First-principles data

According to r²SCAN+rVV10, KBa2SbO5 (space group Immm) (on the lattice of KBa2BiO5) has a calculated energy gap of 2.8 eV.
At the HSE06 hybrid DFT level, TaPd (space group P4/nmm, No. 129) ((001) in-plane biaxial strain of +1.5%) shows a calculated energy gap of 0.0 eV.
At the HSE12s level, Ti$_{2}$ZnGe$_{3}$ (space group Amm2, No. 38) ((100) in-plane biaxial strain of -2%) shows a calculated energy gap of 0.0 eV.
According to MGGAC, TiMn$_{2}$Ga (space group Fm$\bar{3}$m, No. 225) ((001) in-plane biaxial strain of +2.4%) (remark: doubtful) has a calculated energy gap of 0.0 eV.
At the DFT (PBEsol) level, rhombohedral HgSc4As4Se (space group No. 160) (ε_[11-20] = -3%, uniaxial) shows a calculated energy gap of 1.1 eV.
At the optPBE-vdW level, BaCuPF (space group P4/nmm) (on the lattice of BaMnPF) shows a calculated energy gap of 0.0 eV.
In experiments on unstrained WP2 (Cmc21), the band gap is 0 eV (a metal, no gap). At the SG4 level, WP2 (space group C2/m) (-3% uniaxial strain along [100]) shows a calculated energy gap of 0.0 eV.
At the r²SCAN+rVV10+SOC level, FrCsAgGaCl$_{6}$ (space group F$\bar{4}$3m, No. 216) (using the FrCsAgInCl$_{6}$ cell parameters) shows a calculated energy gap of 1.6 eV.